Compound & Space group & Case & Theory & Calculated band gap E$_g$ [eV] & lab value \\
\hline
Cd2HgC3N6 & C2/m & - & HSE & 2.48 & - \\
Ti3MoC3N & R3m & -2.25% biaxial strain in the (10-10) plane & mBEEF & 0.00 & - \\
tetragonal ZrSi$_3$C$_2$Ge$_2$ & P$\bar{4}$m2 & - & HSE & 0.00 & - \\
RbN3 & R-3m & - & HSE & 5.21 & - \\
rhombohedral ordered Cd$_{0.75}$Zn$_{0.25}$S & R$\bar{3}$m & at 12 gigapascals & B1WC & 1.03 & - \\
monoclinic ordered Be$_2$MgSe$_{0.5}$Te$_{2.5}$ & Cm & - & BEEF-vdW & 2.34 & - \\
triclinic C$_8$H$_{22}$N$_2$O$_{20}$ & P$\bar{1}$ & at 3 gigapascals & HSE06+D3(BJ) & 4.76 & C8H22N2O20 (P-1) at ambient pressure: optical gap = 4.01 eV \\
tetragonal Ni$_5$PbGe & P4/mmm & in the Pt$_5$PbGe lattice & HSEsol & 0.00 & - \\
tetragonal VPd$_5$Te & P4/mmm & uniaxial strain ε = +1.5% along [001] & HSE & 0.00 & - \\
C4H9N & P21/c & - & CAM-B3LYP & 8.65 & - \\
tetragonal WO$_3$ & P$\bar{4}$2$_1$m & (110) biaxial strain, ε = +0.5% & HSE & 2.43 & WO3 (P21/c): band gap = 2.8 eV (n-type) \\
rhombohedral Rb$_2$KAg$_3$Sb$_2$ & R$\bar{3}$m & (10$\bar{1}$0) biaxial strain, ε = +2% & mBJ & 1.90 & - \\
hexagonal Zr$_3$NbMg$_2$C$_2$ & P$\bar{6}$m2 & - & HSE03 & 0.00 & - \\
β-SnSe & Cmcm & uniaxial strain ε = -1% along [001] & HSE06@PBE & 0.44 & unstrained SnSe (orthorhombic distorted rock salt): band gap = 0.9 eV (300 K, indirect) \\
monoclinic ordered KFeAl$_{0.5}$Ga$_{0.5}$H$_6$ & C2 & (001) biaxial strain, ε = -1.5% & HSE & 3.53 & - \\
InSe & - & free-standing 2D crystal, +1.6% uniaxial strain along the shortest lattice vector, other dimensions fixed & PBEsol+D3(BJ) & 1.74 & - \\
Lu3Sc3Al2N & Fmm2 & - & GGA-PBEsol & 0.00 & - \\
triclinic AsF$_4$ & P1 & - & DD-RSH-CAM & 9.67 & - \\
B2SbAs & Cm & Cm order with 44% unlike pairs & evGW0@PBEsol & 1.15 & - \\
orthorhombic Ru$_3$Ni & Pmm2 & - & rev-vdW-DF2 & 0.00 & - \\
tetragonal ordered Mg$_{0.5}$Zn$_{0.5}$PbS$_2$ & I$\bar{4}$ & at 4 gigapascals & PBEsol0 & 2.45 & - \\
orthorhombic In$_2$W$_3$O$_{12}$ & Pbcn & - & DD-RSH-CAM & 8.63 & - \\
monoclinic C$_7$H$_3$F$_2$N & P2$_1$/m & at 1 gigapascals & GW (G0W0@PBE) & 5.65 & - \\
rhombohedral Cu$_2$Cr$_3$SbS$_8$ & R$\bar{3}$m & - & r²SCAN & 0.00 & - \\